{"formula": "GeBi3SbTe7", "sg": "P3m1", "xc": "LDA", "remark": "doubtful: the gap is so narrow that the bands may be inverted", "mean electron effective mass [electron masses]": 0.09}
{"formula": "In2TeSe", "case": "two-dimensional (2D) nanosheet", "xc": "r2SCAN", "mean electron effective mass [electron masses]": 0.19}
{"formula": "hafnium titanate", "sg": "I4_1md", "case": "(001) plane strained biaxially by +2.25%", "xc": "PBE", "mean electron effective mass [electron masses]": 1.43}
{"formula": "In2GaAl3P6", "sg": "P-4m2", "case": "(110) plane strained biaxially by -1%", "xc": "r2SCAN", "remark": "doubtful", "mean electron effective mass [electron masses]": 0.35}
{"formula": "ZrPtP2Cl2", "sg": "Pm", "xc": "LAK", "remark": "doubtful: the k-points may have missed a band edge, or a crossing of bands", "mean electron effective mass [electron masses]": 0.30}
{"formula": "Ba2SnZrO6", "sg": "P4/mmm", "xc": "PBE", "mean electron effective mass [electron masses]": 0.32}
{"formula": "BiLiOS", "sg": "P4/nmm", "xc": "PBE+D3(BJ)", "mean electron effective mass [electron masses]": 0.28}
{"formula": "MgZnO2", "sg": "P-4m2", "xc": "optB88-vdW", "mean electron effective mass [electron masses]": 0.26}
{"formula": "Li2PbGeS4", "sg": "I-4", "case": "(001) plane strained biaxially by -2%", "xc": "PBE+D3(BJ)", "mean electron effective mass [electron masses]": 0.86}
{"formula": "lead(II) selenide", "case": "two-dimensional (2D) nanosheet", "xc": "r2SCAN", "mean electron effective mass [electron masses]": 0.14}
{"formula": "cubic potassium hexabromoplatinate", "case": "shear strain of +3.6% between the [110] and [001] directions", "xc": "r2SCAN", "mean electron effective mass [electron masses]": 0.47}
{"formula": "Mo2Se3Te", "sg": "P-3m1", "case": "P-3m1 order with 24% unlike pairs", "xc": "LDA", "remark": "doubtful: the gap is so narrow that the bands may be inverted", "mean electron effective mass [electron masses]": 0.57}
{"formula": "defect chalcopyrite cadmium gallium selenide", "case": "(001) plane strained biaxially by -1.5%", "xc": "PBE", "mean electron effective mass [electron masses]": 0.14, "lab value": "unstrained CdGa2Se4 (I-4): electron mass 0.14 m_e (single crystal, 13 K, analysis of measured exciton spectra)"}
{"formula": "LuInSi2O7", "sg": "C2", "xc": "r2SCAN", "mean electron effective mass [electron masses]": 0.46}
{"formula": "K2Te", "sg": "Fm-3m", "case": "+6.75% shear strain between [001] and [110]", "xc": "AM05", "mean electron effective mass [electron masses]": 0.31}
{"formula": "K2Pb2PSb", "sg": "P3m1", "xc": "PBE", "remark": "doubtful", "mean electron effective mass [electron masses]": 0.27}
{"formula": "BiSb3S3Te3", "case": "two-dimensional (2D) nanosheet, +3% in-plane biaxial strain", "xc": "PBE", "mean electron effective mass [electron masses]": 0.13}
{"formula": "La4Zr3O12", "sg": "R-3", "case": "shear strain of +3% between the [11-20] and [0001] directions", "xc": "PBEsol", "mean electron effective mass [electron masses]": 1.63}
{"formula": "cubic cesium lead tribromide", "case": "-3% uniaxial deformation along [110]", "xc": "PBEsol", "remark": "doubtful: the result may have an error that comes from the set-up or the analysis", "mean electron effective mass [electron masses]": 0.20}
{"formula": "ScCu2GaO4", "sg": "P-3m1", "xc": "PBEsol", "mean electron effective mass [electron masses]": 0.47}
{"formula": "MgGeCS", "sg": "Pmm2", "xc": "rev-vdW-DF2", "mean electron effective mass [electron masses]": 0.38}
{"formula": "Ti3N2O3", "sg": "Cm", "case": "-0.5% biaxial strain in the (010) plane", "xc": "PBE", "mean electron effective mass [electron masses]": 0.88}
{"formula": "W3MoO12", "sg": "I4mm", "case": "-1.6% uniaxial deformation along [110]", "xc": "PBEsol", "remark": "doubtful", "mean electron effective mass [electron masses]": 0.23}
{"formula": "olivine lithium manganese arsenate", "case": "-0.5% uniaxial deformation along [001]", "xc": "PBE", "remark": "not the ground state", "mean electron effective mass [electron masses]": 0.42}